First-principles data

## PrScPt₄ (space group No. 216)
r2SCAN results
maximum zone-center phonon frequency without the nonanalytic correction: 228 cm⁻¹
frequency of the lowest-lying optical mode: -20 cm⁻¹

## Y₅Ga₂Pb₁₃ (space group No. 123)
r2SCAN results
maximum zone-center phonon frequency without the nonanalytic correction: 157 cm⁻¹
frequency of the lowest-lying optical mode: 18 cm⁻¹
frequency of Y vibrating in phase with its periodic images: 103 cm⁻¹

## Cs₂HgCl₄ (space group No. 18)
r2SCAN+rVV10 results
maximum zone-center phonon frequency without the nonanalytic correction: 267 cm⁻¹
position of the strongest Raman peak between 120 and 400 cm⁻¹: 243 cm⁻¹
differential Raman cross-section per unit volume of the most intense peak between 120 and 400 cm⁻¹: 180.2 10⁻⁹ per cm and steradian
integrated intensity of the strongest Raman peak between 120 and 400 cm⁻¹ relative to the whole spectrum: 34 %
total Raman dS/dΩ (non-LO modes, 120–400 cm⁻¹): 294.0 10⁻⁹ per cm and steradian

## LiTi₄N₄ (space group No. 87)
r2SCAN results
maximum zone-center phonon frequency without the nonanalytic correction: 656 cm⁻¹

## KLa₂CuO₄ (space group No. 164)
r2SCAN+U results
maximum zone-center phonon frequency without the nonanalytic correction: 669 cm⁻¹
ratio of strongest-line to total infrared intensity (I_max/I_tot): 62 %
integrated intensity of the strongest infrared band: 3057 km/mol per formula unit
total integrated infrared absorption intensity per unit volume: 33.34 km/mol per Å³
wavenumber of the most intense infrared absorption band: 220 cm⁻¹

## BaPd2Sb2 (space group P4/nmm)
r2SCAN results
maximum zone-center phonon frequency without the nonanalytic correction: 154 cm⁻¹
frequency of the lowest-lying optical mode: -23 cm⁻¹

## Cu3Sc2AlO6 (space group P63/mcm)
r2SCAN+U results
maximum zone-center phonon frequency without the nonanalytic correction: 761 cm⁻¹
ratio of strongest-line to total infrared intensity (I_max/I_tot): 47 %
integrated intensity of the strongest infrared band: 4034 km/mol per formula unit
total integrated infrared absorption intensity per unit volume: 60.82 km/mol per Å³
wavenumber of the most intense infrared absorption band: 358 cm⁻¹

## SiO₂ (space group No. 70)
r2SCAN results
maximum zone-center phonon frequency without the nonanalytic correction: 1246 cm⁻¹
fraction of the full-spectrum IR intensity in the strongest line between 770 and 1250 cm⁻¹: 22 %
integrated molar absorption coefficient of the strongest IR line from 770 to 1250 cm⁻¹: 549 km/mol per formula unit
integrated infrared intensity per unit volume over the 770–1250 cm⁻¹ region: 53.56 km/mol per Å³
position of the strongest infrared absorption line in the range 770 to 1250 cm⁻¹: 1078 cm⁻¹
measured: SiO2 (P42/mnm): highest zone-centre phonon = 966.2 cm⁻¹ (Raman)